Computed values

According to r2SCAN, Mn4Ta2O9 (space group Cc) has a maximum atomic magnetic moment μ$_{max}$ of 4.09 μB, a μ_0M_s of 0.00 T and an energy change from FM to the most stable non-FM ordering of -53 meV per magnetic atom. In experiments on Mn4Ta2O9 (trigonal corundum-derived, P-3c1), the ordered moment is 4.8 μB (for Mn, 1 K, powder neutron diffraction).
According to AFQMC on cohesion (with the RPA's size correction), triclinic SbAs$_7$ (space group No. 1) has an AFQMC cohesive energy of 2.89 eV/atom and a relative correlation contribution to the cohesive energy of 84 %.
At the r2SCAN level, Pd2HgIn (space group P4/mmm) shows an elastic shear modulus of 25 GPa and a tensile modulus of 71 GPa.
At the r2SCAN level, rhombohedral Cs$_3$Ag$_3$P$_2$ (space group No. 166) shows an average volume per atom of 31.8 A^3/atom.
At the PBE level, hexagonal LaAuAs (space group No. 194) shows a magnetic moment per atom of 0.00 μB/atom.
At the r2SCAN level, triclinic ordered Cd$_{0.5}$Zn$_{0.5}$VO$_3$ (space group No. 2) shows an average volume per atom of 12.6 A^3/atom.
According to PBE, antiperovskite Fe$_3$RhN (space group No. 221) has a theoretical density of 8.36 g cm⁻³, a decomposition energy ΔE$_d$ (compound minus competing phases) of 14 meV per atom, a cohesive energy of the solid of 5.21 eV/atom and a density of states at the Fermi level of 0.86 per eV per atom.
According to r2SCAN, monoclinic ReOsSi$_4$ (space group No. 8) has a formation energy of -0.35 eV/atom.
According to HSE06, cubic SrCaPd (space group No. 216) has a computed energy gap of 0.00 eV.
According to PBE, orthorhombic dilithium tungstate (Li$_2$WO$_4$) (space group No. 70) has a theoretical density of 3.86 g cm⁻³, a decomposition energy ΔE$_d$ (compound minus competing phases) of 2 meV per atom and a cohesive energy of the solid of 5.71 eV/atom.
At the r²SCAN+U level, orthorhombic Sr$_2$Fe$_2$O$_5$ (space group No. 46) shows a theoretical density of 4.98 g cm⁻³.
According to PBE, rhombohedral Ag$_4$Sn$_3$Se$_5$ (space group No. 166) has a theoretical density of 6.47 g cm⁻³ and a cohesive energy of the solid of 2.95 eV/atom.
At the HSE06 level, monoclinic CsBi (space group No. 14) shows a computed energy gap of 0.79 eV.
According to r²SCAN+rVV10, trigonal LaCuCdAs$_2$ (space group No. 156) has a compression modulus of 64 GPa.
According to r2SCAN, TlFeO₂ (space group R3̄c) has a maximum atomic magnetic moment μ$_{max}$ of 3.49 μB, a μ_0M_s of 0.00 T and an energy change from FM to the most stable non-FM ordering of -443 meV per magnetic atom.
According to r2SCAN, orthorhombic Mg$_2$Cd$_5$Te$_2$Se$_5$ (space group No. 44) has a formation energy of -0.90 eV/atom.
According to HSE06, monoclinic LaPtO$_3$ (space group No. 14) has a computed energy gap of 2.52 eV.
According to r²SCAN+D4, triclinic S$_2$O$_3$Br$_3$Cl (space group No. 2) has an average volume per atom of 24.0 A^3/atom.
According to r²SCAN+rVV10, Be4MnN4Cl (space group I-4) has a theoretical density of 3.36 g cm⁻³ and a cohesive energy of the solid of 4.90 eV/atom.
According to PBE, tetragonal YCr$_2$Si$_2$ (space group No. 139) has a formation energy of -0.49 eV/atom.
According to r2SCAN, tetragonal Sc$_2$ZrAl (space group No. 139) has an average volume per atom of 21.4 A^3/atom.
At the r2SCAN level, MgTiGa6 (space group Fm-3m) shows a theoretical density of 6.24 g cm⁻³, a decomposition energy ΔE$_d$ (compound minus competing phases) of 133 meV per atom, a cohesive energy of the solid of 3.05 eV/atom and a density of states at the Fermi level of 0.53 per eV per atom.
According to r²SCAN+U, orthorhombic Sr$_2$CoO$_3$F (space group No. 42) has a maximum atomic magnetic moment μ$_{max}$ of 2.86 μB, a μ_0M_s of 0.00 T and an energy change from FM to the most stable non-FM ordering of -154 meV per magnetic atom. In the lab, Sr2CoO3F (alloy, I4/mmm) shows an ordered moment of 3.18 μB (for Co, 3 K, neutron powder diffraction).
At the r²SCAN+rVV10 level, tetragonal CaPdF$_4$ (space group No. 140) (no spin) shows an elastic shear modulus of 35.5 GPa and a tensile modulus of 94.1 GPa.
According to r²SCAN+U, Cs4Tl3Fe2F11 (space group I4/mmm) has a theoretical density of 5.91 g cm⁻³ and a decomposition energy ΔE$_d$ (compound minus competing phases) of 51 meV per atom.
At the r2SCAN level, CmCuPO (space group P4/nmm) shows a compression modulus of 93 GPa.
According to r2SCAN, rhombohedral Li$_2$AgGe (space group No. 166) has a magnetic moment per atom of 0.00 μB/atom.
According to r²SCAN+rVV10, Pd2PtS6 (space group P21/c) has an average volume per atom of 19.4 A^3/atom.
According to PBE, UPS (space group I4mm) has a maximum atomic magnetic moment μ$_{max}$ of 1.93 μB, a μ_0M_s of 0.46 T, a magnitude of the spin polarization at the Fermi level of 78 % and an energy change from FM to the most stable non-FM ordering of 1 meV per magnetic atom. When UPS (P4/nmm) is measured, the saturation moment per atom is 0.3467 μB (5 K, spontaneous moment from easy-axis magnetisation). When UPS (ZrSiS type, P4/nmm) is measured, the ordered moment is 1.6 μB (for U).
According to PBE, tetragonal CsPb$_2$Br$_2$Cl$_3$ (space group No. 108) has an average volume per atom of 34.5 A^3/atom.
According to a learned potential, which relaxed it where DFT didn't, Ta5Ni11Pt2Te2 (space group Immm) has a MLFF-relaxed volume of 14.88 A^3/atom, a MLIP formation energy of the MLIP-relaxed structure of -0.306 eV/atom and an E$_{hull}$ (ML potential only, no DFT relaxation) of 131 meV per atom.
At the HSE06 level, SrBiSe2F (space group P4/nmm) shows a computed smallest direct band-gap energy E$_g$,dir of 1.00 eV.